Simulation summary

r2SCAN gives WMoO6 (Imma) (-0.5% biaxial strain in the (100) plane) a calculated band-gap energy of 0.49 eV.

r2SCAN predicts that SnGe₁₀Si (Pm) (+1.5% [001]/[010] shear strain) has an avg. NN distance rNN of 2.449 Å, a smallest first-neighbour distance of tin of 2.563 Å and a longest Sn bond length in the first coordination shell of 2.617 Å.

PBEsol predicts that La₂AgCuSi₂ (P6̄m2) (under uniaxial strain of +1.6% in the [0001] direction) has a mean strain normal to the load axis of -0.385 %.

GFN1-xTB (tight binding) gives an isolated sheet of WMoS₄ (uniaxial ΔL/L0 = +2% along the in-plane direction orthogonal to a shortest lattice vector) a calculated smallest direct gap of 1.646 eV.

SevenNet-l3i5 (machine-learned potential) predicts that wurtzite AlSb (P63mc) has a volume per atom of 30.3 Å3/atom. Experiment gives AlSb (F-43m) a volume of 28.86 Å³/atom (diffraction).

PBE0 gives Sn₂GeSiO₈ (Pmmm) (+4.5% [010]/[100] shear strain) a calculated smallest direct gap of 3.679 eV.

PBEsol predicts that MoCoAl₁₀ (R3̄) (biaxially strained by +2.4% in the (0001) plane, cell otherwise fixed) has an avg. NN distance rNN of 2.679 Å, a smallest first-neighbour distance of molybdenum of 2.728 Å and a longest Mo bond length in the first coordination shell of 2.886 Å.

LDA predicts that In₄TeSe₂S (P3m1) (remark: doubtful: the gap is so narrow that the bands may be crossed or inverted) has a calculated smallest direct gap of 0.068 eV.